Calculated properties

compound; space group; case; functional; remark; average volume per atom [Å3/atom]; experiment
Sn3P4; No. 215; biaxially strained by +0.8% in the (111) plane; PET-OMAD-S+D3(BJ) (machine-learned potential); -; 23.5; -
C10H24Cu2N4O8; No. 2; -; HSE06+D3(BJ); not the ground state; 8.5; volume = 8.57 Å³/atom (123 K, diffraction)
WNiP; P-62m; -1.2% uniaxial strain along [0001]; MACE-MPA-0 (machine-learned potential); -; 12.2; -
LaHgGa; P63/mmc; -; HISS; -; 25.5; -
Mo2TiHfO10; No. 2; +1.6% uniaxial strain parallel to [001]; DFT-PBEsol; -; 15.9; -
PbTi2KO6; No. 15; -; MACE-MPA-0 (machine-learned potential); -; 16.5; -
CoCrTa2; No. 123; -; HISS; -; 14.2; -
In4AsSb3; No. 121; -; DFT-HSE06; -; 33.2; -